Computed values

Sc5AlN6 (space group C2/m) / GGA-PBEsol / G_VRH: 162.4 GPa / isotropic Young's modulus in the Voigt–Reuss–Hill (VRH) scheme: 389.9 GPa
CaSnO3 (space group Amm2) / rigid-ion Morse (force field) / atomic volume: 13.0 Å3/atom; vs lab value: CaSnO3 (Pm-3m): volume = 10.97 Å³/atom (diffraction)